Calculated properties

We ran WC on Cd3Se2Te (P2/m) and found that its density of states within about 0.4 eV of the Fermi energy is 0.325 states/eV per atom. We ran DFT-PBEsol on CoCuAuNi2 (P4mm) (+1.6% biaxial strain in the (001) plane, other dimensions held) and found that its mean nearest-neighbour (NN) spacing is 2.509 Å, its shortest bond length from Au to its first coordination sphere is 2.692 Å and its longest Au–X distance (X = first-shell neighbor) is 2.741 Å. When CoPt12Li3 (P4/mmm) is calculated with DFT-r2SCAN, the density of states within about 0.4 eV of the Fermi energy is 0.630 states/eV per atom, the electron spin polarization in an energy window around EF is -8.74 % and the largest local spin magnetic moment μ_spin is 2.240 μ_B. We ran PBEsol+DMFT on K2MgCoH6 (P-3m1) (at 5 GPa) and found that its theoretical band gap is 0.00 eV. We ran DFT-HSE06 on ordered Mg0.2Zn0.8O (Immm) and found that its theoretical direct band gap is 3.087 eV. Experiment gives Mg0.2Zn0.8O (alloy, Fm-3m) a smallest direct gap of 4.73 eV (film, abstract says band gap). When Be4CdTe5 (P3m1) is calculated with PET-MAD-S 1.6 (machine-learned potential), the volume per atom is 25.0 Å³ per atom. When CaFeCoC2 (I-4m2) is calculated with HISS, the elastic stiffness coefficient c33 is 208.4 GPa, the elastic stiffness coefficient c44 is 32.01 GPa, the Poisson's ratio (Hill) is 0.251, the aggregate compressional wave velocity VP is 7.184 km/s, the polycrystalline transverse sound velocity is 4.140 km/s and the Debye temperature derived from elastic moduli is 609.4 K. When W2MoS2Se2Te2 (P3m1) (+1.5% biaxial strain in the (0001) plane) is calculated with r2SCAN+D3(BJ), the lattice parameter a is 3.369 Å, the unit-cell parameter c is 20.37 Å, the density ρ is 7.802 g cm⁻³, the mean nearest-neighbour (NN) spacing is 2.564 Å, the shortest bond length from W to its first coordination sphere is 2.455 Å and the longest W–X distance (X = first-shell neighbor) is 2.546 Å. When C5H4N2Se2 (P2_1/m) is calculated with r2SCAN+D3(BJ), the volume per atom is 11.8 Å³ per atom. We ran PET-OMAD-S (machine-learned potential) on Y2ScGaN4 (Cmmm) (on the lattice of Y2ScInN4) and found that its incompressibility is 140 GPa. We ran SCAN+rVV10 on ScInAl2N4 (P4/mmm) (remark: doubtful) and found that its hole effective mass (harmonic mean over directions) is 0.558 m_0. When Ni5Sn (R32) (spins ferromagnetic) is calculated with HISS, the net spin moment is 0.52 Bohr magnetons per atom. When Y3NbO7 (Cmcm) (+1.6% biaxial strain in the (001) plane) is calculated with DFT-HSE06, the theoretical direct band gap is 4.615 eV, the hole effective mass (harmonic mean over directions) is 1.802 m_0, the ΔE vs. the undeformed cell is 5.717 meV/atom and the average of the two in-plane principal stresses (tension taken as positive) is 4.310 GPa. We ran TPSS on Ca8Pt (Fm-3m) and found that its theoretical band gap is 0.00 eV. We ran DFT-HSE06 on NbWPtCu (Pmm2) (at 16 GPa) and found that its volume per atom is 14.1 Å³ per atom. When PtSn4 (Ccce) is calculated with DFT-r2SCAN, the volume per atom is 24.0 Å³ per atom. In the lab, it shows a volume of 23.39 Å³/atom (diffraction).